Formula, Symmetry, System, Method, Remark, Result, observed
Co5NiB2, Pmn21, -, PBEsol, -, lattice parameter a 6.530 Å; lattice constant b 5.121 Å; lattice constant c 4.321 Å, -
SrV3O7, Pmmn, -, HSE06, -, lattice parameter a 5.278 Å; lattice constant b 10.38 Å; lattice constant c 5.615 Å, "a = 5.293, b = 10.537, c = 5.289 Å (200 K, diffraction, on the paper's own axes)"
MgZr3Pt2PdIn2, Cm, -, r2SCAN, -, lattice parameter a 7.407 Å; lattice constant b 13.16 Å; lattice constant c 3.556 Å, -
TiCoAl2, P4/mmm, -, r2SCAN, -, lattice parameter a 2.811 Å; lattice constant c 6.889 Å, -
In2Al4As3Sb3, P3m1, -, r2SCAN, -, lattice parameter a 4.286 Å; lattice constant c 21.05 Å, -
CdZn4Se2Te3, Cm, "Sb substituting for Te (next to 3 Cd and 1 Zn), 1 in 9", r2SCAN, -, "lattice parameter a 7.322 Å; lattice constant b 4.231 Å; lattice constant c 17.78 Å; doped-site bond distance d_avg, averaged over the 4 nearest neighbours 2.688 Å; ΔV/V (per-atom volumes) -0.390 %", -
fergusonite lutetium orthotantalate, C2/c, "Nb-on-Lu substitution, 1 in 4", HSE06, -, "lattice parameter a 6.884 Å; lattice constant b 10.76 Å; lattice constant c 5.015 Å; doped-site bond distance d_avg, averaged over the 8 nearest neighbours 2.285 Å; ΔV/V (per-atom volumes) -1.967 %", -
skutterudite BaRu4Sb12, -, "Fe-on-Ru substitution, 1 in 8", PBEsol, -, "lattice parameter a 9.285 Å; doped-site bond distance d_avg, averaged over the 6 nearest neighbours 2.563 Å; ΔV/V (per-atom volumes) -0.641 %", -
LaCu4P3, P4/mmm, -, r2SCAN, -, lattice parameter a 3.877 Å; lattice constant c 8.399 Å, -
Ti2Fe3Ge2, R3m, "Pt-on-Fe substitution (site 2 of 3), 1 in 12", r2SCAN, doubtful, "lattice parameter a 4.094 Å; lattice constant c 19.74 Å; doped-site bond distance d_avg, averaged over the 11 nearest neighbours 2.677 Å; ΔV/V (per-atom volumes) 1.831 %", -
ScTi2Fe3, P4/mmm, "Ta-on-Ti substitution, 1 in 8", r2SCAN, -, "lattice parameter a 2.985 Å; lattice constant c 9.069 Å; doped-site bond distance d_avg, averaged over the 8 nearest neighbours 2.554 Å; ΔV/V (per-atom volumes) 0.972 %", -
ScAgSe2, R3m, "As-on-Se substitution (6-fold site), 1 in 14", r2SCAN, -, "lattice parameter a 3.912 Å; lattice constant c 21.45 Å; doped-site bond distance d_avg, averaged over the 6 nearest neighbours 2.628 Å; ΔV/V (per-atom volumes) -0.364 %", -
SrY3In2, Pmc21, -, PBEsol, -, lattice parameter a 5.382 Å; lattice constant b 9.387 Å; lattice constant c 6.856 Å; D_calc 5.599 g cm⁻³; average nearest-neighbor distance 3.183 Å; smallest interatomic separation 3.030 Å, -
Mg2Al3B10, P6/mmm, "P-on-B substitution (site 2 of 3), 2.5% P", r2SCAN, -, "lattice parameter a 3.036 Å; lattice constant c 16.82 Å; doped-site bond distance d_avg, averaged over the 3 nearest neighbours 1.865 Å; ΔV/V (per-atom volumes) 1.838 %", -
BaIrSbF, P4/nmm, -, r2SCAN, -, lattice parameter a 4.312 Å; lattice constant c 9.720 Å; D_calc 8.643 g cm⁻³; average nearest-neighbor distance 2.631 Å; average distance d_avg from Ir to the 4 nearest atoms 2.621 Å, -
BaSr2Sc2O6, I4/mmm, "Bi substituting for Sr, 1 in 6", r2SCAN, -, lattice parameter a 4.098 Å; lattice constant c 20.70 Å; mean distance between the dopant and the closest atom 2.140 Å; ΔV/V (per-atom volumes) 0.150 %, -